InGaAl2O6 in Cm by DFT-PBE => cell volume per atom 11 A^3/atom
Na6O2BrI in P4/mmm by DFT-PBE => cell volume per atom 20 A^3/atom
RuRhAl2 in P4/mmm by revTPSS => cell volume per atom 13 A^3/atom
Co in Fm-3m by DFT-PBEsol => cell volume per atom 11 A^3/atom; vs lab value: volume = 11.17 Å³/atom (diffraction)